Within r2SCAN, PdFe₂SrO₅ (P4/mbm, tetragonal) is found to have a largest atomic moment of 3.63 μB, a magnetisation of 0.00 T and a lead of parallel spins over the best other order of -274 meV per magnetic atom.

LiBeBrCl2 (Cmc21) was studied in PBE, where its density equals 2.31 g/cm³ and its cohesive energy equals 3.41 eV/atom.

Within a study of an altermagnet's splitting in HSE06 (with r2SCAN's k-mesh correction), ReCaO₃ (Pnma, orthorhombic) is found to have a mean altermagnetic splitting in HSE06 of 0.019 eV.

Measurements on VNaSi2O6 (C2/c) find a bulk modulus of 114.7 GPa (single crystal, single-crystal XRD in diamond-anvil cell to 11 GPa). Within r2SCAN+U, VNaSi₂O₆ (C2/c, monoclinic) is found to have a bulk modulus of 126 GPa.

Within r2SCAN+D3, MgF₂·3H₂O (C2/m, monoclinic) is found to have a formation energy of -1.73 eV/atom.

AlLiKF₅ (C2/c, monoclinic) was studied in PBE, where its magnetic moment equals 0.00 μB/atom.

As measured, NiO2H2 (P-3m1) has a volume of 7.80 Å³/atom (293 K, diffraction). Within PBE, NiO₂H₂ (P3̄m1, trigonal) is found to have a volume of 8.2 Å³/atom.

Within PBE, Fe7Al (Im-3m) is found to have a formation energy of -0.08 eV/atom.